HSE06 predicts that Rb3RhH6 (space group Fm-3m) (at 3 GPa) has an onset of strong absorption (10 per μm) of 5.689 eV, a reflectance at 589 nm of 9.171 %, a refractive index at 589 nm of 1.869, an extinction coefficient at 589 nm of 0.000, a refractive index at 193 nm of 2.284 and an extinction coefficient at 193 nm of 1.577.

vdW-DF-cx predicts that Ba4Bi2O (space group I4mm) has a formation energy of -1.66 eV/atom.

Measurements on Ni2SiO4 (Pnma) at ambient pressure find an ordered moment of 2.08 μB (for Ni, 2 K, neutron powder diffraction). HSE06 predicts that γ-Ni$_2$SiO$_4$ (at a pressure of 10 GPa) has a hole mass (harmonic mean over directions) of 1.142 m_e and a largest spin moment on one atom of 1.702 μB.

r2SCAN gives Hf2Zr2N3 (space group R3m) (+1.6% uniaxial strain along [0001]) a volume of 13.6 Å³/atom.

HSE06 gives InSbSe$_2$ (space group No. 160) a calculated band gap of 0.46 eV.

AM05 gives AuTlTe$_2$ (space group No. 122) (remark: doubtful: it includes the strain energy of another functional's geometry) a formation energy of 0.03 eV/atom.

LDA gives CdPb$_5$S$_2$Se$_4$ (space group No. 1) (constrained to the CdHg$_5$S$_2$Se$_4$ lattice) (remark: doubtful) an electron effective mass of 0.33 m_e.

HSE06 predicts that YRh$_2$GaSi (space group No. 129) has a density of states within about 0.2 eV of the Fermi level of 0.493 states/eV per atom, a shear modulus (Hill average) of 47.53 GPa, a Young's modulus (Hill average) of 129.5 GPa, an elastic constant C11 of 201.6 GPa, an elastic constant C12 of 138.1 GPa and an elastic constant C13 of 134.1 GPa.